First-principles data

[MACE-MPA-0 (machine-learned potential)] NbVC in P3m1, No. 156: average volume per atom = 12.6 Å3/atom
[GGA-PBE] PbGe in F-43m, No. 216: average volume per atom = 33.2 Å3/atom
[r²SCAN] half-Heusler ScNiBi: average volume per atom = 20.0 Å3/atom
[GGA-PBE] Hf2VC3 in C2/m, No. 12, -2% uniaxial strain along [010]: average volume per atom = 11.2 Å3/atom
[rigid-ion Morse (force field)] ordered Zr0.5Ti0.5O2 in P4/mmm, No. 123: average volume per atom = 10.5 Å3/atom
[PBEsol+D3(BJ)] selenium in P3121, No. 152: average volume per atom = 22.1 Å3/atom [experiment: volume = 27.10 Å³/atom (diffraction)]
[MACE-MPA-0 (machine-learned potential)] VWN2 in Imm2, +0.8% uniaxial strain along [001]: average volume per atom = 9.4 Å3/atom
[DFT-LDA] Hg2NF in R3m, No. 160: average volume per atom = 17.7 Å3/atom